Calculated properties

revPBE+D3 predicts that wurtzite ZnO in P63mc (remark: the highest of several in any direction) has a LO phonon frequency at Γ of 538 1/cm. As measured, it has a zone-centre LO phonon of 591 cm⁻¹ (wurtzite, E1, bulk, Raman spectroscopy).

DFT-PBE predicts that B2 CsBr has a volume per atom of 42.3 Å3/atom.

revPBE gives orthorhombic PdSe₂ in Pbca (remark: it relaxed far from the starting structure) a ΔHf of -0.28 eV/atom.

PBE0 gives livingstonite HgSb₄S₈ a lattice parameter along the a axis of 22.231 Å, a b of 4.189 Å, a lattice constant c of 30.355 Å and a lattice angle β of 103.35 degrees.

DFT-HSE06 predicts that cotunnite-type SnCl2 in Pnma has a calculated smallest valence-to-conduction band separation at the same k-point of 4.06 eV. In the lab, it shows a band gap of 3.9 eV (300 K, diffuse reflectance).

BLYP predicts that zinc blende CuCl has a lattice parameter along the a axis of 5.561 Å. Experiment gives it a = 5.416 Å (nantokite).

r²SCAN+D4 gives α-NiS in P6₃/mmc a lattice parameter along the a axis of 3.451 Å and a lattice constant c of 5.379 Å. As measured, it has a = 3.437, c = 5.35 Å (B8_1 (NiAs type)).

HSE06+D3 gives Cs2NaBiCl6 in Fm-3m a ΔHf of -1.86 eV/atom.

r²SCANh predicts that EuLi₂GeS₄ in I4̄2m has a calculated smallest valence-to-conduction band separation at the same k-point of 1.47 eV.

PET-OMat (a learned potential that was trained on PBE), at its own relaxed structure and not DFT's gives ICl in P2₁/c a ΔHf of -0.16 eV/atom. Experiment gives it a formation enthalpy of -8.44 kcal/mol, or -0.183 eV/atom (α, 298 K).

PBEsol, Reuss's bound, as under hydrostatic pressure predicts that MnBaF₄ in Cmc2₁ has a bulk elastic modulus of 53 GPa.

DFT-PBE predicts that Ga₃Sc₅ in P6₃/mcm has a lattice parameter along the a axis of 8.109 Å and a lattice constant c of 5.948 Å. In experiments on it, a = 8.067, c = 6.036 Å (Si3Mn5 type).